Calculated properties

* SnCuAu2 (P3m1): GGA-PBE (remark: doubtful) Fermi-surface average of vF 8.613 10⁵ m/s
* AgLuSe2 (P212121): DFT-LDA computed VBM–CBM gap 1.1 eV
* Ti2MnCN2 (P3m1): MACE-MPA-0 (machine-learned potential) ΔEf -1.1 eV/atom
* AuSbS2 (P4mm): PBE+D3(BJ) calculated density 7.400 g/cm³, mean NN distance 2.517 Å, a-axis lattice constant 4.896 Å, unit cell dimension c 3.584 Å, average distance from the S site to its 2 nearest neighbors 2.456 Å
* Pt2PdFe (P4/mmm): PET-OMat-S (machine-learned potential) (remark: not the ground state) Voigt–Reuss–Hill shear modulus 74.64 GPa, Young's modulus (Voigt–Reuss–Hill average) 197.2 GPa, stiffness matrix element C11 243.5 GPa, stiffness matrix element C12 156.9 GPa, stiffness matrix element C13 149.6 GPa, stiffness matrix element C33 251.6 GPa
* AlInO3 (R3c): SevenNet-l3i5 (machine-learned potential) Voigt–Reuss–Hill shear modulus 91.93 GPa, Young's modulus (Voigt–Reuss–Hill average) 233.1 GPa, stiffness matrix element C11 346.6 GPa, stiffness matrix element C12 144.8 GPa, stiffness matrix element C13 82.42 GPa, stiffness matrix element C33 238.8 GPa
* BC2As (Pmm2), +2% biaxial strain in the (100) plane: GGA-PBE computed VBM–CBM gap 0.0 eV
* α-alumina, at 5 GPa: PET-MAD-S 1.6 (machine-learned potential) softest optical mode frequency at q = 0 (negative if unstable) 315.3 cm-1
* TiTaSi2 (Cmmm), on the lattice of ZrTiSi2: LDA (VWN) (remark: doubtful) Fermi-surface average of vF 4.017 10⁵ m/s
* VSe2 (vanadium diselenide), atomically thin sheet, +0.5% uniaxial strain along a shortest lattice vector: PET-OMat-S (machine-learned potential) (remark: not the ground state) strain energy 0.139 meV per atom, uniaxial stress (tension positive) 0.280 N/m
* Al2CoTi (P4/mmm): EAM (force field) stiffness matrix element C44 57.02 GPa, Poisson's ratio (Voigt–Reuss–Hill average) 0.330
* Ta3S4 (C2/m): GGA-PBE DOS within ~0.2 eV of EF 0.417 states/eV per atom
* Sc3BSn (Pm-3m), +2% uniaxial strain along [111]: GGA-PBEsol strain energy 3.464 meV per atom, stress along the uniaxial loading direction (positive for tension) 2.965 GPa
* Al2GaInO6 (R3): GGA-PBE bulk modulus B0 195 GPa
* titanium dioxide-II: GGA-PBEsol mean atomic volume 10 Å3/atom; vs experiment: TiO2 (P42/mnm): volume 10.39 Å³/atom (300 K, diffraction)
* Co6HfGe6 (P6/mmm), +2% uniaxial strain along [11-20]: GGA-PBEsol a-axis lattice constant 4.988 Å, unit cell dimension c 7.655 Å, calculated density 9.631 g/cm³, mean NN distance 2.418 Å, min. Ge–1NN distance 2.384 Å, longest Ge bond length in the first coordination shell 2.631 Å
* NiHfSi (F-43m), at 4 GPa: HSE06 hybrid DFT computed lowest direct bandgap 1.602 eV
* Li2Ca (Fd-3m), at 1.5 GPa: MACE-MPA-0 (machine-learned potential) mean atomic volume 25 Å3/atom; vs experiment: Li2Ca (Fd-3m) at ambient pressure: volume 28.94 Å³/atom (diffraction)
* NiCoMn2Ge2 (P-6m2): GGA-PBEsol ΔEf -0.2 eV/atom
* HfSi2Ge3 (I-4m2): MACE-MPA-0 (machine-learned potential) (remark: doubtful: it relaxed to a cell whose proportions differ from the given one's by over 8%) softest optical mode frequency at q = 0 (negative if unstable) 39.63 cm-1
* ordered ZnSe0.5Te0.5 (P3m1): GW (G0W0@PBEsol) computed VBM–CBM gap 1.3 eV; vs experiment: ZnSe0.5Te0.5 (alloy, F-43m): band gap 2.3 eV
* zinc-blende GaN (F-43m): GFN1-xTB (tight binding) bulk modulus B0 97 GPa; vs experiment: GaN (hexagonal, P63mc): bulk modulus 188 GPa
* Li3InO2 (Cmme): revPBE+D3(BJ) DOS within ~0.4 eV of EF 0.157 states/eV per atom
* Al2GaSb3 (I-4m2): GGA-PBEsol softest optical mode frequency at q = 0 (negative if unstable) 53.39 cm-1